Calculated properties

Crystal, Symmetry, System, Functional, Remark, Result, expt.
MgSiO3, Cm, -, TASK, -, mean electron effective mass 0.52 electron masses, -
RbLiClBr, R3m, -, r²SCAN+D4, -, calculated smallest direct gap 4.990 eV, -
Au2Cu2InAl, P-6m2, keeping the Co2Cu2InAl lattice, PBE, -, density of states at the Fermi level 0.172 states/eV per atom, -
Ag2NiGeO4, Pmm2, -1% (001) biaxial strain, PBEsol, -, "density of states within about 0.2 eV of the Fermi level 0.302 states/eV per atom; spin polarisation near the Fermi level 23.45 %; largest spin moment on one atom 0.483 μB; energy relative to the unstrained cell 1.984 meV/atom; mean in-plane stress, positive in tension -2.660 GPa", -
Hf3CN2, Fmmm, -, r²SCAN+rVV10, -, density of states within about 0.4 eV of the Fermi level 0.210 states/eV per atom, -
CeSb, Fm-3m, -, PBEsol, -, volume 30.6 Å³ per atom, -
Ce2YLuO6, Pm, -, PBE, -, calculated band gap 0.00 eV, -
GeSi3, R3m, +1.5% biaxial strain in the (0001) plane, GFN1-xTB (tight binding), without LO-TO splitting, highest zone-center phonon frequency 418 cm⁻¹, "Si0.75Ge0.25 (diamond-type random alloy, Fd-3m): highest zone-centre phonon 502 cm⁻¹ (film, 300 K, Raman scattering)"
Mo (molybdenum), -, -, PBE, -, elastic constant C44 99.91 GPa, "C44 109 GPa (bcc, single crystal)"
Rh2P (dirhodium phosphide), Fm-3m, -, rSCAN, -, density of states within about 0.2 eV of the Fermi level 0.314 states/eV per atom; mean Fermi velocity 8.731 10⁵ m/s, -
Cu2ZnSnS4 (copper zinc tin sulphide), I-4, +1.6% (001) biaxial strain, PBEsol, -, lattice constant a 5.468 Å; lattice constant c 10.55 Å; density 4.628 g/cm³; mean distance to the nearest neighbour 2.316 Å; shortest distance from Cu to its first shell of neighbours 2.290 Å; longest distance from Cu to its first shell of neighbours 2.292 Å, "unstrained Cu2ZnSnS4 (I-4): a = 5.436, c = 10.835 Å (powder XRD); unstrained Cu2ZnSnS4 (kesterite, I-4): density 4.56 g/cm³"
Mo2Se3Te, P3m1, -1% (0001) biaxial strain, PBE0, -, calculated band gap 1.77 eV, "Mo2Se3Te (alloy, P63/mmc): optical gap 1.42 eV (1 layer, photoluminescence peak)"
MnCoPt2, Pmmm, -, PBEsol, -, lattice constant a 2.700 Å; lattice constant b 3.660 Å; lattice constant c 5.392 Å; density 15.71 g/cm³; mean distance to the nearest neighbour 2.638 Å; shortest distance from Co to its first shell of neighbours 2.633 Å, -
moissanite-6H (carborundum), -, "ε_[0001] = +3%, uniaxial", non-SCC DFTB (tight binding), -, volume 10.8 Å³ per atom, "unstrained SiC (6-layer polytype, P63mc): volume 10.36 Å³/atom (diffraction)"
Sb5AsSe3Te3, P3m1, -, PBE+D3(BJ), -, volume 27.9 Å³ per atom, -
ScBiO2Se, I4mm, -, MACE-MPA-0 (machine-learned potential), -, lowest optical phonon at the zone centre (negative if imaginary) 37.83 cm⁻¹, -